Computed values

| Crystal | Symmetry | System | experimental value | Theory | Remark | Result |
|---|---|---|---|---|---|---|
| (010) Y3Ni2Si2 surface | Immm, #71 | slab thickness = 6.1 Å | - | DFT (PBEsol) | - | calculated band gap Eg 0.00 eV |
| (110) Ta2Ru3IrAl2 surface | P4mm, #99 | slab thickness = 6.5 Å | - | HISS | - | electronic DOS in a window of about ±0.2 eV centered on the Fermi energy 0.394 states/eV per atom |
| MgScAu2 | - | (110) thin film, ~9 Å thick, outermost Au replaced by Ag | - | hybrid DFT (HSE06) | - | electronic DOS in a window of about ±0.2 eV centered on the Fermi energy 0.428 states/eV per atom |
| AgNiPtO4 | Imma, #74 | - | - | hybrid DFT (HSE06) | - | electronic DOS in a window of about ±0.4 eV centered on the Fermi energy 0.032 states/eV per atom; DOS spin polarization near EF 62.41 %; maximum atom-resolved spin moment 1.116 μ_B |
| Sc3Te4 | Cmmm, #65 | V_{Sc}^{0} (site 2 of 2), supercell of 28 atoms, under scandium-rich conditions | - | DFT (r2SCAN) | - | E_f 1.61 eV |
| MgZnPb4Sn4Te10 | Pm | - | - | PET-OMAD-S (machine-learned potential) | - | formation energy per atom -0.35 eV atom⁻¹ |
| In3NAsSb | Cm | - | - | PET-OMat-S (machine-learned potential) | without LO-TO splitting | top zone-centre optical mode 465 1/cm |
| Ni2Cu5Al | Pbam | neutral Cu vacancy (site 3 of 3), 32-atom cell, from the pure elements | - | SevenNet-0 (machine-learned potential) | - | E_f 0.92 eV |
| TiS3 | Cmcm, #63 | two-dimensional (2D) nanosheet, thickness of 3 layers | bulk TiS3 (P21/m): band gap 1.3 eV | HISS | - | calculated minimum direct energy gap 1.389 eV; harmonic average of the effective mass of holes over crystal directions 0.431 m₀ |
| CsKPdH6 | F-43m, #216 | - | - | PET-MAD-S 1.6 (machine-learned potential) | - | formation energy per atom -0.23 eV atom⁻¹ |
| Sc3PTe | P-1, #2 | V_{Sc}^{0} (site 3 of 3), cell size N_atoms = 30 | - | hybrid DFT (HSE06) | - | electronic DOS in a window of about ±0.4 eV centered on the Fermi energy 0.572 states/eV per atom |
| P | Amm2, #38 | V_{P}^{0} (site 3 of 4), cell size N_atoms = 24 | undoped P (black phosphorus, Cmce): band gap 0.36 eV (powder, microwave conductivity) | HSE12 | doubtful | calculated widest DOS gap near the Fermi level EF 0.785 eV |
| CdHgTe2 | P3m1 | In substituting for Cd (site 3 of 3), 1 in 9 | - | DFT (r2SCAN) | - | a-axis length 4.679 angstrom; unit-cell edge length c 22.66 angstrom; average of the 4 shortest interatomic distances from the doping site 2.866 angstrom; lattice volume change on a per-atom basis 1.089 % |
| ScTi5Zn7 | R3m, #160 | - | - | DFT (PBEsol) | - | magnetization M 0.27 μ_B/atom |
| Au2Sn | I4/mmm | (100) surface, 13.0 Å film | - | DFT (LDA) | - | electronic DOS in a window of about ±0.2 eV centered on the Fermi energy 0.331 states/eV per atom |
| Fe2Hf3Si4 | C2/m, #12 | - | - | DFT (r2SCAN) | - | formation energy per atom -0.62 eV atom⁻¹ |